Calculated properties

Calculations on tetragonal Ba4Ca2HfO8 (space group No. 139) with LDA yield a calculated bandgap of 2.45 eV.

Measurements on ZrGeO4 (I41/a) find a highest zone-centre phonon of 802 cm⁻¹ (powder, Raman spectroscopy). Calculations on orthorhombic ZrGeO4 (zirconium germanate) (space group No. 65) with MACE-MPA-0 (machine-learned potential) (remark: without LO-TO splitting) yield a highest optical phonon frequency at Γ of 742 cm⁻¹.

Calculations on Pb2In2O5 (space group P4/mmm) (on the lattice of Ba2In2O5) with HSE06 yield a calculated bandgap of 1.96 eV.

Calculations on rhombohedral RbTlSn2Cl6 (space group No. 146) with r²SCAN (remark: doubtful: it relaxed to a cell whose proportions differ from the given one's by over 8%) yield a volume per atom of 33.0 Å³/atom.

Calculations on cubic Nb3Pd (space group No. 223) with r²SCAN yield a unit-cell edge length a of 5.175 angstrom, a ρ of 9.232 g/cc, a mean nearest-neighbor separation of 2.664 angstrom and a shortest Pd–X distance (X any atom) of 2.893 angstrom.

With r²SCAN, we obtain for BSiPN4 (space group R3) (+4.5% biaxial strain in the (10-10) plane, other dimensions held) a mean nearest-neighbor separation of 1.530 angstrom, a shortest B–neighbor distance in the first coordination shell of 1.467 angstrom and a first-shell B bond distance (max.) of 1.499 angstrom.

With r²SCAN, we obtain for cubic ScZnNiIn (space group No. 216) a lowest optical-branch frequency at the BZ center (negative for an imaginary mode) of 107.7 cm⁻¹, an e-ph coupling constant of 0.371 and an electron mean free path λ (300 K) of 5.942 nm.

In the lab, unstrained Pd4S (P-421c) shows a density of 10.27 g/cm³ (single crystal, 298 K). In the lab, unstrained Pd4S (tetragonal, Pd4Se type, P-421c) shows a = 5.115, c = 5.59 Å. With r²SCAN, we obtain for tetragonal Pd4S (tetrapalladium sulfide) (space group No. 114) (uniaxially strained by +3.6% along [100]) a c-axis lattice parameter of 5.530 angstrom, a ρ of 10.09 g/cc, a mean nearest-neighbor separation of 2.367 angstrom, a shortest S–neighbor distance in the first coordination shell of 2.349 angstrom, a first-shell S bond distance (max.) of 2.503 angstrom and a ⟨ε⊥⟩ of -1.203 %.

With HSE06, we obtain for Ti3Pd5 (space group P4/mmm) (+1.6% biaxial strain in the (110) plane, other dimensions held) a calculated bandgap of 0.00 eV.

With HISS, we obtain for tetragonal MgCdSi2P4 (space group No. 82) (biaxial ε∥ = -2.4%, (001) plane) a volume per atom of 20.4 Å³/atom.

Calculations on tetragonal Mo3Pt2Cu3 (space group No. 115) with rev-vdW-DF2 yield a calculated bandgap of 0.00 eV.

With PET-OMAD-S (machine-learned potential), we obtain for trigonal CMo2 (space group No. 164) (biaxial ε∥ = +1.5%, (10-10) plane) (remark: without LO-TO splitting) a highest optical phonon frequency at Γ of 639 cm⁻¹.

With SOGGA11-X, we obtain for orthorhombic YO2 (space group No. 71) a calculated minimum direct band gap of 7.307 eV.

With optPBE-vdW, we obtain for monoclinic PdCu2 (space group No. 12) (at 8 GPa) a DOS within ~0.2 eV of EF of 0.323 states/eV per atom.

With HSEsol, we obtain for rhombohedral La2IrNi (space group No. 160) (remark: doubtful) an avg. Fermi velocity vF of 3.156 10⁵ m/s.

With HSE06, we obtain for rhombohedral InGa4P2As3 (space group No. 160) (biaxial ε∥ = -2.4%, (0001) plane) (remark: without LO-TO splitting) a highest optical phonon frequency at Γ of 388 cm⁻¹.

With HSE06, we obtain for rhombohedral FrKF2 (space group No. 166) (biaxial ε∥ = -3.6%, (0001) plane) a calculated bandgap of 7.03 eV.

With LDA, we obtain for tetragonal ScSi2NbO8 (space group No. 119) an electron band mass of 1.75 m_e.

Calculations on AuInGe2O6 (space group R3) with r2SCAN+rVV10 yield a ΔHf of -1.28 eV atom⁻¹.

Calculations on rhombohedral Ga4BSb5 (space group No. 160) (keeping the Al4BSb5 lattice) with r²SCAN (remark: without LO-TO splitting) yield a highest optical phonon frequency at Γ of 538 cm⁻¹.

With r²SCAN, we obtain for Ti2Ge (space group I4/mmm) a phonon contribution to the basal-plane electrical resistivity at 300 K of 65.51 μΩ cm, a c-axis resistivity due to electron-phonon scattering at 300 K of 33.80 μΩ cm, an e-ph coupling constant of 0.259 and an electron mean free path λ (300 K) of 6.816 nm.

With HSE06, we obtain for orthorhombic GeCu2O4 (space group No. 70) (biaxial ε∥ = -1%, (110) plane) an ε⊥ (normal to the (110) plane) of 0.763 %.

Calculations on LaIBr2 (space group Cmc21) with CHGNet 0.3.0+D3(BJ) (machine-learned potential) (remark: doubtful: it relaxed to a cell whose proportions differ from the given one's by over 8%) yield a volume per atom of 32.4 Å³/atom.

With r2SCAN+rVV10, we obtain for orthorhombic SnS (tin monosulfide) (space group No. 36) a first-shell S bond distance (max.) of 2.660 angstrom.